Calculated properties

1. Bi2O2Te (I4/mmm): HSE (remark: without LO-TO splitting) highest zone-center phonon frequency 399 cm-1
2. Li5NBr2 (Immm), under 4 GPa: r²SCAN (remark: without LO-TO splitting) highest zone-center phonon frequency 734 cm-1
3. Ta2BP (P63/mmc): GGA-PBEsol (remark: without LO-TO splitting) highest zone-center phonon frequency 666 cm-1
4. Hg2SnSiAs4 (I-4): GGA-PBEsol (remark: without LO-TO splitting) highest zone-center phonon frequency 357 cm-1
5. Cs2InScS4 (P-3m1): HSE (remark: without LO-TO splitting) highest zone-center phonon frequency 347 cm-1
6. BaCu2 (P6/mmm), same cell size and shape as BaAu2: r²SCAN (remark: without LO-TO splitting) highest zone-center phonon frequency 110 cm-1
7. Mg2ScAu (F-43m): GGA-PBEsol (remark: without LO-TO splitting) highest zone-center phonon frequency 284 cm-1
8. LaSrMgIn (F-43m): PET-OMat-S (machine-learned potential) (remark: without LO-TO splitting) highest zone-center phonon frequency 162 cm-1
9. Lu2FeZnO6 (R-3): r²SCAN (remark: doubtful; without LO-TO splitting) highest zone-center phonon frequency 645 cm-1
10. HfCu4ZnAl2 (P4/mmm): HSE (remark: without LO-TO splitting) highest zone-center phonon frequency 291 cm-1
11. Ta2V3Re (R-3m): HSE12s (remark: without LO-TO splitting) highest zone-center phonon frequency 432 cm-1
12. FeNiSi8 (Cmmm): HSE (remark: without LO-TO splitting) highest zone-center phonon frequency 485 cm-1
13. BaO2 (Cmcm): HSE (remark: doubtful: it relaxed to a cell whose proportions differ from the given one's by over 8%; without LO-TO splitting) highest zone-center phonon frequency 937 cm-1; vs measured: BaO2 (I4/mmm): highest zone-centre phonon 843 cm⁻¹ (powder, Raman)
14. L12 Ni3Ge (Pm-3m), -1.5% biaxial strain in the (111) plane: r²SCAN (remark: without LO-TO splitting) highest zone-center phonon frequency 318 cm-1
15. FeRh3Al2 (P4/mmm), uniaxial strain ε = +1.5% along [100]: SevenNet-l3i5 (machine-learned potential) (remark: without LO-TO splitting) highest zone-center phonon frequency 375 cm-1
16. alpha-RbN3: r²SCAN (remark: without LO-TO splitting) highest zone-center phonon frequency 2100 cm-1; vs measured: highest zone-centre phonon 2008 cm⁻¹ (infrared)
17. PdFeOTe (P4/nmm), uniaxial strain ε = -0.5% along [110]: MACE-MPA-0 (machine-learned potential) (remark: doubtful: this method may have relaxed the cell to another structure than the given one; without LO-TO splitting) highest zone-center phonon frequency 482 cm-1
18. Y3Au2Zn (P4/mmm): GGA-PBEsol (remark: without LO-TO splitting) highest zone-center phonon frequency 166 cm-1
19. BClBrI (P21/m), under 1 GPa: rVV10 (remark: without LO-TO splitting) highest zone-center phonon frequency 839 cm-1
20. ordered Si0.5Ge0.125Sn0.375 (Pmm2), under 0.5 GPa: GFN1-xTB (tight binding) (remark: without LO-TO splitting) highest zone-center phonon frequency 482 cm-1
21. Ba2ZrTiO6 (Fm-3m): GGA-PBEsol (remark: without LO-TO splitting) highest zone-center phonon frequency 779 cm-1
22. MgCd3SSe3 (R3m), (0001) biaxial strain, ε_∥ = +2%, ε_⊥ = 0: GGA-PBEsol (remark: without LO-TO splitting) highest zone-center phonon frequency 288 cm-1
23. K4SSe (C2/m), on the lattice of Tl4SSe: r²SCAN+rVV10 (remark: without LO-TO splitting) highest zone-center phonon frequency 255 cm-1
24. OsRuFe2P8 (C2/m), uniaxial strain ε = +2% along [001]: GGA-PBEsol (remark: without LO-TO splitting) highest zone-center phonon frequency 499 cm-1